{"formula": "Lu2ZrWRu4", "sg": "R-3m", "case": "(01-18) surface", "xc": "r2SCAN meta-GGA", "vacuum work function [eV]": 4.01}
{"formula": "GeTe", "sg": "#62", "xc": "r2SCAN+rVV10", "formation energy from the elements [eV/atom]": -0.01, "experiment": "GeTe (R3m): formation enthalpy -7.8 kcal/mol (298 K)"}
{"formula": "Ba2Mg2Zn2B3As4N3", "sg": "#2", "xc": "r2SCAN meta-GGA", "net spin moment [μB/atom]": 0.00}
{"formula": "TlNb3O8", "sg": "#71", "xc": "r2SCAN meta-GGA", "V/N [Å³/atom]": 15.7}
{"formula": "Sr6Bi3O", "sg": "#42", "xc": "r2SCAN meta-GGA", "net spin moment [μB/atom]": 0.00}
{"formula": "RaGe3", "sg": "#166", "xc": "r2SCAN+rVV10", "modulus of elasticity in shear [GPa]": 35, "modulus of elasticity [GPa]": 86}
{"formula": "HgZr4N3", "sg": "#194", "case": "(10-12) surface", "xc": "r2SCAN meta-GGA", "vacuum work function [eV]": 3.05}
{"formula": "LaCeO2", "sg": "#115", "xc": "r2SCAN meta-GGA", "density [g/cc]": 5.98, "E_coh [eV/atom]": 6.30, "total DOS at the Fermi energy [per eV per atom]": 0.491}
{"formula": "Zn2InS4", "sg": "#166", "case": "(01-15) surface", "xc": "r2SCAN+rVV10", "surface energy σ [J/m^2]": 0.29}
{"formula": "cubic antiperovskite Mg3AsN", "xc": "r2SCANh", "net spin moment [μB/atom]": 0.00}
{"formula": "Hf4GaC3", "sg": "#166", "xc": "r2SCAN meta-GGA", "V/N [Å³/atom]": 14.3}
{"formula": "Tl2ZnCl4", "sg": "#62", "case": "(201) surface", "xc": "r2SCAN+rVV10", "surface energy σ [J/m^2]": 0.28}
{"formula": "HfHgB", "sg": "#164", "xc": "r2SCAN meta-GGA", "modulus of elasticity in shear [GPa]": 57.4, "modulus of elasticity [GPa]": 151}
{"formula": "Li2MgNi", "sg": "F-43m", "xc": "r2SCAN meta-GGA", "bulk modulus K [GPa]": 45}
{"formula": "TiAl2", "sg": "#12", "xc": "GGA-PBEsol", "bulk modulus K [GPa]": 115}
{"formula": "BeGa23Nb5PO48", "sg": "#8", "xc": "r2SCAN meta-GGA", "remark": "the magnetic order is undecided", "largest local moment [μ_B]": 0.19, "μ0M [T]": 0.01, "energetic preference for ferromagnetism over the lowest-lying alternative ordering [meV per magnetic atom]": 0.0}
{"formula": "FeAlN", "sg": "#123", "xc": "r2SCAN meta-GGA", "remark": "the magnetic order is undecided", "net spin moment [μB/atom]": 0.89}
{"formula": "ZnHPTeO6", "sg": "P21", "xc": "vdW-DF-cx", "net spin moment [μB/atom]": 0.00}
{"formula": "ScHf3W2C6", "sg": "#156", "xc": "r2SCAN meta-GGA", "density [g/cc]": 12.19, "E_hull (compound itself excluded from the hull) [meV per atom]": 39, "E_coh [eV/atom]": 7.78, "total DOS at the Fermi energy [per eV per atom]": 0.28}
{"formula": "ThZrBi", "sg": "#139", "xc": "r2SCAN+rVV10, harmonic", "softest optical mode frequency at the Γ point (r2SCAN, negative for an unstable mode) [cm-1]": 58, "highest Γ-point phonon frequency without LO-TO splitting (r2SCAN) [cm-1]": 208, "minimum r2SCAN phonon frequency at cell-doubling zone-boundary points (negative if imaginary) [cm-1]": 18, "frequency of the leading phonon instability in r²SCAN (negative, 0 if no mode is unstable) [cm-1]": 0, "maximum phonon energy ħω_max (r²SCAN) [cm-1]": 210, "average phonon frequency ⟨ω⟩ calculated with r2SCAN [cm-1]": 111}
{"formula": "Ta12Sn6N5", "sg": "C2/m", "case": "no spin", "xc": "r2SCAN meta-GGA", "density [g/cc]": 12.77, "E_coh [eV/atom]": 6.52, "total DOS at the Fermi energy [per eV per atom]": 0.43}
{"formula": "MnNi12Si12", "sg": "#47", "xc": "r2SCAN meta-GGA", "modulus of elasticity in shear [GPa]": 104, "modulus of elasticity [GPa]": 263}
{"formula": "BaThCuZnSi2", "sg": "#156", "xc": "GGA-PBEsol", "density [g/cc]": 6.82, "E_hull (compound itself excluded from the hull) [meV per atom]": 51, "total DOS at the Fermi energy [per eV per atom]": 0.80}
{"formula": "YCuS2", "sg": "#62", "xc": "r2SCAN meta-GGA", "V/N [Å³/atom]": 20.7, "experiment": "volume 21.06 Å³/atom (diffraction)"}